cobalt ludwigite (Co3O2(BO3)): theory against experiment

Volume. Calculations give 9.1 Å³/atom with HSE06, 9.06 Å³/atom with r2SCANh, 9.21 Å³/atom with r2SCAN+U and 8.98 Å³/atom with r2SCAN+rVV10. Experiment gives 9.47 Å³/atom (diffraction).